First-principles data

We ran r2SCAN+rVV10 on CoPd4Ni4 (space group I4/mmm) and found that its density of states N(E) averaged over approximately E_F ± 0.4 eV is 0.877 states/eV per atom, its DOS spin polarization near E_F is -68.10 % and its maximum atom-resolved spin moment is 2.241 μB.

We ran PBEsol+DMFT on Co1 Fe1 Ti1 V1 (space group F-43m) and found that its largest screened d-shell local moment in the paramagnetic phase is 0.710 μB and its largest instantaneous d-shell magnetic moment is 1.964 μB.

We ran r2SCAN on Hf substituting for Ti (14-fold site) in Ti5MoBi2 (space group I4/mmm) (1 in 20) and found that its lattice parameter along the a axis is 4.961 Å, its c is 12.04 Å, its mean distance between the dopant and its 14 nearest neighbours is 3.117 Å and its volume change per atom is 0.961 %.

When MgP2 (space group Pna21) is calculated with HSE06, the reciprocal of the direction-averaged inverse hole effective mass is 0.789 m_e.

We ran BEEF-vdW on the Ag1 Pt1 Y1(010) surface (space group Cmcm) (14.3 Å film) and found that its work function is 2.9 eV.

When Sc2SnO2 (space group I4/mmm) is calculated with PBEsol, the density of states N(E) averaged over approximately E_F ± 0.2 eV is 0.202 states/eV per atom.

When Nb1 Pt2 S2 Se1 Te3 (space group Cm) is calculated with vdW-DF2, the density of states N(E) averaged over approximately E_F ± 0.4 eV is 0.542 states/eV per atom.

When O-site N (N_{O}) (4-fold site) in Gd1 Ni1 O3 (space group Pnma) (1 in 24) is calculated with r2SCAN, the density of states N(E) averaged over approximately E_F ± 0.4 eV is 0.135 states/eV per atom, the DOS spin polarization near E_F is 95.72 % and the maximum atom-resolved spin moment is 6.923 μB.

We ran OFR2 on Nb-site Zr (Zr_{Nb}) in Hf2 Nb1 Sb1 (space group P4/mmm) (1 in 8) and found that its density of states N(E) averaged over approximately E_F ± 0.4 eV is 0.693 states/eV per atom.

When Mo-site Zr (Zr_{Mo}) in AlB2-type MoB2 (5.56% Zr) is calculated with mBEEF, the density of states N(E) averaged over approximately E_F ± 0.4 eV is 0.466 states/eV per atom.

When La substituting for Ca in Sr2CaTaO6 (space group P21/c) (1 in 4) is calculated with SevenNet-l3i5 (machine-learned potential), the substitutional energy is -3.1 eV.

When Sr2TlSbO6 (space group R-3) is calculated with r2SCAN, the lattice parameter along the a axis is 5.897 Å and the c is 13.98 Å.

When In-site Ag (Ag_{In}) in In1 Nb1 O4 (space group P2/c) (25% Ag) is calculated with TASK (remark: doubtful: the cells may be in different spin or electronic states, so their differences needn't come from the stated change), the M_tot per cell is 2 μB.

When fluorite-type PtSn2 (space group Fm-3m) is calculated with r2SCAN+SOC, the density of states N(E) averaged over approximately E_F ± 0.4 eV is 0.328 states/eV per atom.

When the Ru2 Si1(001) surface (space group C2/m) (21.7 Å film) is calculated with HSE06, the work function is 4.4 eV.

When BaSrCd4 (space group F-43m) is calculated with r2SCAN+rVV10, the density of states N(E) averaged over approximately E_F ± 0.4 eV is 0.664 states/eV per atom.

When Pb3 S1 Se1 Te1 (space group P2_1/m) is calculated with PBEsol (remark: without LO-TO splitting), the maximum zone-center phonon frequency (no LO-TO splitting) is 230 cm⁻¹.

When a neutral vacancy on the Au sublattice (V_{Au}) (site 3 of 3) in Au5 Ta1 (space group P4/mmm) (24-atom cell) is calculated with HSE06, the density of states N(E) averaged over approximately E_F ± 0.4 eV is 0.393 states/eV per atom.

When the B2 P1 Sb1(11-20) surface (space group R3m) (3.5 Å film) is calculated with LAK (remark: doubtful: it includes the strain energy of another functional's geometry), the specific surface energy is 0.8 J m⁻².

We ran HSE06 on Sb-site Sn (Sn_{Sb}) in Ca1 H1 Sb1 Zn1 (space group R3m) (1 in 8) (remark: doubtful: it includes the strain energy of another functional's geometry) and found that its substitutional energy is 1.3 eV.

When Cd substituting for Ga (site 1 of 4) in InGa4NAs4 (space group R3m) (1 in 16) is calculated with PBEsol (remark: doubtful), the M_tot per cell is 0.286 μB and the maximum atom-resolved spin moment is 0.028 μB.

When a neutral vacancy on the O sublattice (V_{O}) (site 2 of 4) in B2 Ba2 Cl1 O6 Y1 (space group P2_1/m) (48-atom cell, from the pure elements) is calculated with MACE-MPA-0+D3(BJ) (machine-learned potential), the E_f is 6.2 eV.

We ran PBEsol on Cu1 Te2 Tl1 (space group Fdd2) and found that its cell volume per atom is 31 Å^3/atom.

We ran PBEsol on the Hf2 Nb2 Zn1(110) surface (space group I4/mmm) (9.4 Å film) and found that its density of states N(E) averaged over approximately E_F ± 0.2 eV is 0.974 states/eV per atom.

We ran ωB97X on Al-site Hg (Hg_{Al}) in delafossite AgAlO2 (space group R-3m) (1 in 7) and found that its computed widest gap in the density of states around E_F is 3.677 eV, its computed E_LUMO − E_HOMO is 0.000 eV, its M_tot per cell is 0.999 μB and its maximum atom-resolved spin moment is 0.149 μB. In experiments on undoped AgAlO2 (3-layer polytype, R-3m), the band gap is 3.2 eV (powder, diffuse reflectance).

When ordered Zn0.5Mg0.25Cd0.25S0.75Se0.25 (space group Pm) is calculated with PET-OMat-S (machine-learned potential), the cell volume per atom is 23 Å^3/atom.

We ran optB88-vdW on a neutral vacancy on the Ag sublattice (V_{Ag}) (next to 2 Ag, 5 Al and 5 Zn) in Ag3 Al4 Zn4 (space group P-1) (33-atom cell, from the pure elements) (remark: doubtful: it includes the strain energy of another functional's geometry) and found that its E_f is 0.1 eV.

When N substituting for C in Cr23C6 (space group Fm-3m) (1 in 6) is calculated with HSE06, the density of states N(E) averaged over approximately E_F ± 0.4 eV is 0.529 states/eV per atom.

When Zr2TiRh3 (space group Immm) is calculated with HSE12s, the density of states N(E) averaged over approximately E_F ± 0.4 eV is 0.412 states/eV per atom.

We ran HSE06 on Ba1 In2 Pd1 Pt1 (space group P4/nmm) (remark: doubtful: it includes the strain energy of another functional's geometry) and found that its enthalpy of formation is -0.8 eV atom⁻¹.

When Ba substituting for La in Mg2LaNbN4 (space group Pmn21) (1 in 4) is calculated with TM, the computed widest gap in the density of states around E_F is 2.109 eV and the computed E_LUMO − E_HOMO is 0.000 eV.

We ran r2SCAN on a neutral B interstitial in Zr2TaNbN4 (space group P3m1) (32-atom cell) and found that its largest displacement of a host atom is 1.504 Å.